Calculated properties

hybrid DFT (HSE06) gives a Bi-for-Ga substitution in alpha-copper gallium oxide (14.3% Bi doping) a calculated largest gap near E$_{F}$ of 2.807 eV and a calculated gap between the highest occupied and lowest unoccupied levels of 2.807 eV. Experiment gives undoped CuGaO2 (R-3m) a band gap of 2.55 eV (powder, optical absorption).
GAM gives a Hf-for-Ti substitution in TiV$_{5}$W$_{2}$ [I4/mmm] (1 of 4 replaced) (remark: doubtful: it includes the strain energy of another functional's geometry) a ΔE$_{sub}$ of 0.67 eV.
DFT (r2SCAN) gives a neutral As-site vacancy (site 2 of 5) in Al$_{6}$As$_{5}$Sb [Pm] (24-atom simulation cell) (remark: doubtful) a net spin magnetisation per cell of 0.111 Bohr magnetons and a highest spin moment of any atom of 0.012 Bohr magnetons.
DFT (r2SCAN) predicts that a Bi-for-Sb substitution in Au$_{2}$In$_{2}$SnSb [P$\bar{4}$m2] (1 of 4 replaced) has a ΔE$_{sub}$ of 0.02 eV.